First-principles data

PBE0 predicts that ordered Sc0.5Al0.5N (space group P3m1) has a theoretical bandgap of 4.89 eV.
HSE03 gives the (001) face of monoclinic HfO2 (space group P21/c) (10.3 Å thick film) a theoretical bandgap of 4.93 eV. Experimentally, bulk HfO2 (monoclinic, P21/c) has a band gap of 5.7 eV.
PBE+D3(BJ) predicts that Cd4SeS2Te (space group Pm) has a theoretical bandgap of 0.16 eV.
r2SCAN gives a 2D slab of Ge4H (outermost H replaced by F) a theoretical bandgap of 0.30 eV.
PBEsol predicts that C49 HfGe2 has a theoretical bandgap of 0.00 eV. Measurements on it find a band gap of 0 eV (a metal, no gap).
r2SCAN predicts that the (010) face of Al5GaSb6 (space group Cm) (19.8 Å thick film) has a theoretical bandgap of 0.93 eV.
HSE06@PBE predicts that a (0001) film of Si3N4 (about 7 Å thick, with P for the outermost N) has a theoretical bandgap of 2.81 eV.
HSE06@PBE gives ordered Sn0.5Ge0.5Te (space group Cm) a theoretical bandgap of 0.70 eV.
PBE predicts that the (110) face of diamond (C) (11.4 Å film with H-terminated surfaces) has a theoretical bandgap of 2.06 eV. In the lab, bulk C (diamond, Fd-3m) shows a band gap of 5.3 eV (0 K).
PBE predicts that the (100) face of Sn2GeSiO8 (space group Cmm2) (9.6 Å thick film) has a theoretical bandgap of 0.96 eV.
PBE+SOC predicts that the (11-20) surface of wurtzite AlAs (space group P63mc) (10.0 Å film) has a theoretical bandgap of 1.47 eV. In the lab, bulk AlAs (F-43m) shows a band gap of 2.16 eV.
rev-vdW-DF2 predicts that ordered WS1.5Se0.5 (space group Pmc21) has a theoretical bandgap of 0.81 eV.
PBEsol gives the (110) face of Hf2Au (space group I4/mmm) (11.3 Å thick film) a theoretical bandgap of 0.00 eV.
PBEsol gives the (100) face of FeAsS (space group P21/c) (15.6 Å thick film) (remark: doubtful: the gap is so narrow that the bands may be crossed or inverted) a theoretical bandgap of 0.13 eV. In experiments on bulk FeAsS (P21/c), the band gap is 0.78 eV.
LDA predicts that the (010) face of Al6P4SbAs (space group Cm) (17.9 Å thick film) has a theoretical bandgap of 0.52 eV.
r²SCAN+rVV10 gives a (001) film of AuNiSn (about 12 Å thick) a theoretical bandgap of 0.00 eV.
GW (G0W0 from PBE) gives ordered AlP0.5As0.5 (space group Pmc21) a theoretical bandgap of 2.40 eV.
HSEsol gives AsP (space group C2) a theoretical bandgap of 0.00 eV. In experiments on AsP (alloy, Cmce), the band gap is 0.23 eV (FTIR absorption).
PBEsol predicts that the (0001) surface of Ga2Se3 (space group R-3c) (8.8 Å film) has a theoretical bandgap of 0.48 eV. Experimentally, bulk Ga2Se3 (β, Cc) has a band gap of 2.04 eV (77 K, indirect, electroabsorption).
PW91 gives the (0001) face of α-quartz BeF2 (space group P3121) (12.2 Å thick film) a theoretical bandgap of 7.23 eV.
PBE gives TiS2 (space group P42/mnm) a theoretical bandgap of 0.00 eV. As measured, TiS2 (CdI2 type, P-3m1) has a band gap of 0.3 eV (single crystal).
PBE+D3 predicts that rocksalt CaSe (space group Fm-3m) has a theoretical bandgap of 2.22 eV. As measured, CaSe (Fm-3m) has a band gap of 3.85 eV (NaCl structure, 2 K, indirect, X-Gamma).
PBE+D3(BJ) predicts that a 2D slab of InBr3 (space group C2/m) (thickness of 2 layers) has a theoretical bandgap of 2.70 eV.
HSE06 gives ordered AlAs0.75Sb0.25 (space group Pm) a theoretical bandgap of 1.54 eV.